Calculated properties

Compound & Space group & System & Theory & Atomic volume [Å^3/atom] & experiment \\
\hline
BiO$_2$ & P6$_3$/mmc, #194 & no spin & DFT (r2SCAN) & 36.1 & BiO2 (P21/m): volume 23.80 Å³/atom (298 K, diffraction) \\
Na$_4$Pd$_2$TeSe$_2$S & Cm, #8 & - & vdW-DF3-opt2 & 22.7 & - \\
Li$_4$Ca$_2$LaTe$_2$ & P4/nmm, #129 & no spin & DFT (r2SCAN) & 28.7 & - \\
ScTeS & P-1, #2 & - & DFT (r2SCAN) & 26.3 & - \\
KLiBa2Ag2Te6 & Pmmn & - & r2SCAN+rVV10 & 30.6 & - \\
LaMnBiO & P4/nmm, #129 & - & hybrid DFT (HSE06) & 22.8 & - \\
CsCdInS$_3$ & Cmcm, #63 & - & vdW-DF3-opt2 & 27.2 & - \\
Hf$_2$Zr$_2$Os$_2$PdPtSb$_4$ & Pmm2, #25 & - & DFT (r2SCAN) & 21.2 & - \\